First-principles data

| formula | space group | system | method | result | measured |
|---|---|---|---|---|---|
| zinc-blende ZnS | F-43m, No. 216 | pressurized to 4.5 GPa | PET-OMAD-S (machine-learned potential) | volume per atom 18.2 Å³/atom | ZnS (F-43m) at ambient pressure: volume = 20.51 Å³/atom (diffraction) |
| B2 CdSc | - | - | SCAN | density of states N(E) averaged over approximately EF ± 0.2 eV 0.721 states/eV per atom; average Fermi velocity 4.691 10⁵ m/s | - |
| β-cristobalite silicon dioxide | I-42d, No. 122 | pressurized to 4 GPa | mBJ | me* 0.60 m_e | SiO2 (amorphous): electron mass = 0.5 m_e (film, tunnelling effective mass, thermally grown thin oxide, Fowler-Nordheim tunnelling) |
| KYS2 | R-3m | - | r2SCAN meta-GGA | hole effective mass mh* harmonically averaged over directions 0.602 m_e | - |